We ran DFT-PBE on corundum-type Ti2O3 in R-3c, no. 167 (+2% equibiaxial strain in (10-10)) and found that its strain energy is 8.246 meV atom⁻¹ and its average in-plane stress (σxx + σyy)/2 (tensile > 0) is 6.294 GPa. When C15 ZrMn2 in Fd-3m, no. 227 (magnetic moments reversed on every other (001) plane) is calculated with DFT-PBE, the cell volume per atom is 14.6 Å³ per atom. We ran MACE-MPA-0 (machine-learned potential) on Ga3PAsSb in P3m1, no. 156 and found that its Hill-averaged shear modulus GH is 29.79 GPa, its Young's modulus E in the Hill approximation is 76.34 GPa, its elastic tensor component C11 is 98.85 GPa, its elastic tensor component C12 is 35.27 GPa, its elastic tensor component C13 is 33.63 GPa and its elastic tensor component C33 is 122.3 GPa. We ran DFT-PBEsol on InAl3P2As2 in Pmm2 (remark: without LO-TO splitting) and found that its highest-frequency Γ mode without LO–TO splitting is 426 cm⁻¹. We ran DFT-PBEsol on SnSi5C6 in P3m1, no. 156 (-2.4% biaxial strain parallel to (0001), zero out-of-plane strain) and found that its strain energy is 22.97 meV atom⁻¹ and its average in-plane stress (σxx + σyy)/2 (tensile > 0) is -14.28 GPa. We ran EAM (force field) on Mo2Ag2Cu in I4mm (+6.75% shear strain between [100] and [001]) and found that its strain energy is 14.15 meV atom⁻¹ and its tangential stress is 4.048 GPa. We ran DFT-PBEsol on IrO2 in P42/mnm (+0.75% biaxial strain in the (001) plane) (remark: without LO-TO splitting) and found that its highest-frequency Γ mode without LO–TO splitting is 743 cm⁻¹. When unstrained IrO2 (rutile, P42/mnm) is measured, the highest zone-centre phonon is 752 cm⁻¹ (Raman scattering). When Ni3Sn3Si in Cm, no. 8 is calculated with DFT-r2SCAN, the cell length a is 11.97 Å, the unit-cell parameter b is 3.884 Å, the cell length c is 5.138 Å, the density ρ is 8.104 g cm⁻³, the nearest-neighbor distance averaged over all atoms is 2.499 Å and the angle between the a and c axes of the conventional cell is 105.9 deg. We ran rev-vdW-DF2 on ScGe2SbTe5 in P3m1, no. 156 (+3.6% strain applied along the [11-20] axis) and found that its average lateral strain is -0.978 %. When NbW3Se8 in P-6m2, no. 187 (keeping the NbW3S8 lattice) is calculated with rev-vdW-DF2 (remark: doubtful), the density of states within about 0.4 eV of the Fermi energy is 0.235 states/eV per atom. When half-Heusler LuPdBi is calculated with DFT-r2SCAN, the cell volume per atom is 24.1 Å³ per atom. When La2Zr2O7 pyrochlore (+4.5% strain applied along the [001] axis) is calculated with DFT-r2SCAN, the calculated minimum direct band gap is 4.378 eV. When MnZnS2 in Cm, no. 8 is calculated with r²SCAN+rVV10, the maximum atom-resolved spin moment is 4.084 μB. When ordered Si0.5Ge0.5 in P3m1, no. 156 (at a pressure of 2 GPa) is calculated with PET-OMAD-S (machine-learned potential), the cell volume per atom is 20.8 Å³ per atom. We ran PET-OMat-S (machine-learned potential) on AuSn8Sb in C222, no. 21 and found that its cell volume per atom is 28.2 Å³ per atom. We ran PBE+U on CsMnBO3 in P213, no. 198 and found that its cell length a is 7.375 Å.